Simulation summary

crystal, space group, case, theory, remark, VBM depth below vacuum [eV], experiment
SrNdCuS3, Pnma, (101) surface, r2SCAN, 4f levels left out, 4.8, -
trigonal Mn2Nb2O9Zn2, P-3c1, (10-10)-oriented surface, r2SCAN, -, 4.8, -
KNa3Li12Si4O16, I4/m, (001) surface, r2SCAN, -, 4.9, -
MgGa2SiN4, Pmn21, (110) surface, PBEsol, -, 5.1, -
tetragonal Cd4MgTe5, I-4, (210)-oriented surface, r2SCAN+rVV10, -, 5.6, -
orthorhombic calcium indate (CaIn2O4), Pnma, (001)-oriented surface, r2SCAN, -, 5.9, -
SrTiO3, R-3, (11-20) surface, r2SCAN, -, 6.1, "SrTiO3 (cubic perovskite, Pm-3m): ionisation energy 7.5 eV ((001) face, photoelectron spectroscopy)"
orthorhombic cesium thiocyanate (CsSCN), Pnma, (010)-oriented surface, r2SCAN+rVV10, -, 5.5, -